DFT results

Task: estimate the DFT-PBEsol result for GaBP2 (P-4m2).
Answer: volume 15 Å³ per atom

Task: estimate the DFT-PBEsol result for ScPd₃ (Pm3̄m) (at the lattice parameters of TiPd₃).
Answer: mean distance to the nearest neighbour 2.734 Å and mean distance from the Sc site to its 12 nearest neighbours 2.734 Å

Task: estimate the DFT (LDA) result for 4H-silver.
Answer: theoretical band gap 0.0 eV
Measurements on Ag (Fm-3m) find a band gap of 0 eV (a metal, no gap).

Task: estimate the DFT-PBEsol result for chalcopyrite lithium gallium telluride (at 2 gigapascals).
Answer: elastic constant C13 34.69 GPa, elastic constant C33 49.83 GPa, elastic constant C44 18.07 GPa, Poisson's ratio (Hill average) 0.357, longitudinal speed of sound in a polycrystal 3.299 km/s and transverse speed of sound in a polycrystal 1.554 km/s

Q: What does MACE-MPA-0 (machine-learned potential) give for CuIr (P4/mmm)?
A: The bulk modulus is 217 GPa.

Task: estimate the DFT-PBEsol result for YTiGa (P4/nmm).
Answer: density of states within about 0.2 eV of the Fermi level 1.240 states/eV per atom, shear modulus (Hill average) 36.87 GPa, Young's modulus (Hill average) 95.85 GPa, elastic constant C11 116.5 GPa, elastic constant C12 75.55 GPa and elastic constant C13 54.93 GPa

Task: estimate the DFT (LDA) result for antiperovskite Ti3InC (Pm-3m).
Answer: volume 14 Å³ per atom

Task: estimate the DFT (r2SCAN) result for B3 zinc oxide (at 12 gigapascals).
Answer: mean electron effective mass 0.19 electron masses
When ZnO (phase not stated) at ambient pressure is measured, the electron mass is 0.27 m_e (4 K).

Task: estimate the DFT-PBE result for rock-salt hafnium nitride (Fm3̄m) (at 3 gigapascals).
Answer: density of states within about 0.2 eV of the Fermi level 0.308 states/eV per atom, mean Fermi velocity 10.75 10⁵ m/s, Drude plasma energy (mean over directions) 9.227 eV and resistivity times mean free path, ρλ (mean over directions) 6.561 10⁻¹⁶ Ω m²
In experiments on HfN (Fm-3m), the plasma energy is 8.01 eV (film, 295 K, Drude-Lorentz fit to published optical spectra).

Q: What does GFN1-xTB (tight binding) give for zinc-blende GaP (F-43m)?
A: The volume is 23 Å³ per atom.
When it is measured, the volume is 20.24 Å³/atom (diffraction).

Task: estimate the DFT-PBEsol result for BiGaN2 (P-4m2) (remark: doubtful: the cell is unstable against strain in DFT).
Answer: elastic constant C11 177.3 GPa, elastic constant C12 73.49 GPa, elastic constant C13 108.4 GPa, elastic constant C33 179.2 GPa and elastic constant C44 -102.3 GPa

Q: What does DFT (LDA) give for BaSrNBr (P2/m)?
A: The theoretical band gap is 1.1 eV.

Task: estimate the DFT (r2SCAN) result for hafnium trialuminide (Pm3̄m) (at the lattice parameters of HfIr₃).
Answer: density of states within about 0.2 eV of the Fermi level 0.372 states/eV per atom and mean Fermi velocity 8.803 10⁵ m/s

Task: estimate the optB88-vdW result for face-centered cubic iridium (biaxially strained by +3% in the (001) plane, cell otherwise fixed).
Answer: density of states within about 0.2 eV of the Fermi level 1.087 states/eV per atom, mean Fermi velocity 6.998 10⁵ m/s, Drude plasma energy (mean over directions) 9.898 eV, Drude plasma energy (in the basal plane) 9.961 eV, Drude plasma energy (along c) 9.769 eV and resistivity times mean free path, ρλ (mean over directions) 3.831 10⁻¹⁶ Ω m²
As measured, Ir (Fm-3m) has a product of resistivity and mean free path of 3.8 10⁻¹⁶ Ω m² (film, 295 K, by Fuchs' model, Fuchs-Sondheimer fit of resistivity against thickness).

Task: estimate the DFT-PBEsol result for InAlP₂ (P4̄m2) (+1.6% equibiaxial strain in (100)).
Answer: lattice constant c 5.756 Å, density 3.639 g/cm³, mean distance to the nearest neighbour 2.434 Å, shortest distance from P to its first shell of neighbours 2.392 Å, longest distance from P to its first shell of neighbours 2.552 Å and strain normal to the (100) plane -1.036 %

Task: estimate the DFT (r2SCAN) result for NbTiCN (P3m1).
Answer: formation energy -0.9 eV per atom

Task: estimate the LAK result for pyrite-type MgSe₂ (Pa3̄) (remark: doubtful).
Answer: hole mass (harmonic mean over directions) 0.803 m_e

Q: What does DFT-PBEsol give for half-Heusler LiAlSi (-1% equibiaxial strain in (110))?
A: The energy relative to the unstrained cell is 1.669 meV/atom and the mean in-plane stress, positive in tension is -1.607 GPa.

Task: estimate the rev-vdW-DF2 result for graphite (carbon) (P6₃/mmc) (-1% equibiaxial strain in (0001)).
Answer: strain normal to the (0001) plane -0.199 %

Task: estimate the DFT-PBEsol result for TiGe3 (I4/mmm).
Answer: density of states within about 0.2 eV of the Fermi level 0.599 states/eV per atom, mean Fermi velocity 4.631 10⁵ m/s, Drude plasma energy (mean over directions) 5.818 eV, Drude plasma energy (in the basal plane) 6.074 eV, Drude plasma energy (along c) 5.268 eV and resistivity times mean free path, ρλ (mean over directions) 9.175 10⁻¹⁶ Ω m²

Q: What does DFT (r2SCAN) give for magnesium cyanamide (R3̄m) (+2.4% equibiaxial strain in (0001))?
A: The lattice constant a is 3.334 Å, the lattice constant c is 14.03 Å, the density is 2.374 g/cm³, the mean distance to the nearest neighbour is 1.476 Å, the shortest distance from N to its first shell of neighbours is 1.228 Å and the longest distance from N to its first shell of neighbours is 1.228 Å.
In the lab, unstrained MgCN2 (R-3m) shows a = 3.273, c = 14.128 Å (powder X-ray diffraction).

Task: estimate the DFT-PBEsol result for rorisite (CaFCl) (P4/nmm) (biaxially strained by +3% in the (001) plane, cell otherwise fixed).
Answer: mean distance to the nearest neighbour 2.586 Å, shortest distance from Ca to its first shell of neighbours 2.373 Å and longest distance from Ca to its first shell of neighbours 2.373 Å

Q: What does DFT-PBEsol give for CaF2-type cobalt disilicide (uniaxial strain ε = -1% along [110])?
A: The volume is 12 Å³ per atom.
In the lab, unstrained CoSi2 (Fm-3m) shows a volume of 12.87 Å³/atom (diffraction).

Task: estimate the WC result for T2-MgAl₂C₂.
Answer: mean electron effective mass 0.35 electron masses